Computed values

LiGaCl4 (C2/m) | PBE+D3(BJ) | volume: 21.1 Å³ per atom
C54 TiSi2 (Fddd) | DFT-r2SCAN | volume: 14.0 Å³ per atom [experiment: volume 14.14 Å³/atom (diffraction)]
Ge5Si3 (P3m1) | SevenNet-0 (machine-learned potential) | volume: 22.3 Å³ per atom
Mn4Co2CuAuAl8 (Fmmm) | DFT-PBEsol | volume: 12.7 Å³ per atom